{"formula": "rhombohedral Rb2MoWCl12", "sg": "R-3m, no. 166", "case": "+1.5% equibiaxial strain in (0001)", "xc": "DFT (r2SCAN)", "spin polarization P close to the Fermi level [%]": 87.96, "largest atomic spin magnetic moment [μB]": 1.248}
{"formula": "MnFe5CoGe", "sg": "P2/m", "case": "+1% biaxial strain in the (100) plane", "xc": "DFT (PBEsol)", "spin polarization P close to the Fermi level [%]": 2.49, "largest atomic spin magnetic moment [μB]": 2.416, "E_strain [meV atom⁻¹]": 3.024, "average in-plane stress (tensile positive) [GPa]": 4.233}
{"formula": "hexagonal CeAuGe", "sg": "P63mc, no. 186", "case": "-2.4% equibiaxial strain in (11-20)", "xc": "DFT (LDA)", "spin polarization P close to the Fermi level [%]": 79.58, "largest atomic spin magnetic moment [μB]": 0.768, "measured": "unstrained CeAuGe (P63mc): ordered moment 1.05 μB (for Ce, 1.5 K, neutron powder diffraction)"}
{"formula": "CoIn4Cu5", "sg": "P3m1", "case": "on the lattice of CoAg4Cu5", "xc": "SOGGA", "remark": "doubtful", "spin polarization P close to the Fermi level [%]": -32.01}
{"formula": "cubic Mo4GaTe4Se4", "sg": "F-43m, no. 216", "case": "(001) in-plane biaxial strain of +1.5%, no out-of-plane cell relaxation", "xc": "DFT (PBEsol)", "remark": "doubtful: the smearing may have much effect on the result", "spin polarization P close to the Fermi level [%]": -6.96, "largest atomic spin magnetic moment [μB]": 0.166}
{"formula": "tetragonal K3NiO2", "sg": "P42/mnm, no. 136", "case": "(110) in-plane biaxial strain of -3%, no out-of-plane cell relaxation", "xc": "DFT (r2SCAN)", "spin polarization P close to the Fermi level [%]": -100, "largest atomic spin magnetic moment [μB]": 0.787}
{"formula": "P3-type NaVS2", "case": "-1% axial strain in the [11-20] direction", "xc": "DFT (r2SCAN)", "remark": "not the ground state", "spin polarization P close to the Fermi level [%]": 100}
{"formula": "orthorhombic NbMoTi2O8", "sg": "C222, no. 21", "case": "(001) in-plane biaxial strain of -4.5%, no out-of-plane cell relaxation", "xc": "DFT (PBEsol)", "spin polarization P close to the Fermi level [%]": 1.71, "largest atomic spin magnetic moment [μB]": 1.054}
{"formula": "hexagonal TaCrPt6", "sg": "P-6m2, no. 187", "xc": "DFT (r2SCAN)", "spin polarization P close to the Fermi level [%]": 42.20, "Voigt–Reuss–Hill shear modulus [GPa]": 87.12, "aggregate Young's modulus Y (VRH) [GPa]": 235.0, "elastic stiffness constant C11 [GPa]": 403.9, "elastic stiffness constant C12 [GPa]": 193.7, "elastic stiffness constant C13 [GPa]": 185.0}
{"formula": "tetragonal CaCrO2", "sg": "P4/mmm, no. 123", "xc": "optB88-vdW", "remark": "not the ground state; doubtful", "spin polarization P close to the Fermi level [%]": 75.14}
{"formula": "orthorhombic TiFe2B4", "sg": "Immm, no. 71", "case": "same cell size and shape as TiIr2B4", "xc": "DFT (PBEsol)", "spin polarization P close to the Fermi level [%]": -56.95, "largest atomic spin magnetic moment [μB]": 1.577}
{"formula": "hexagonal Mn3Ge", "sg": "P63/mmc, no. 194", "xc": "DFT (r2SCAN)", "remark": "doubtful", "spin polarization P close to the Fermi level [%]": -30.18}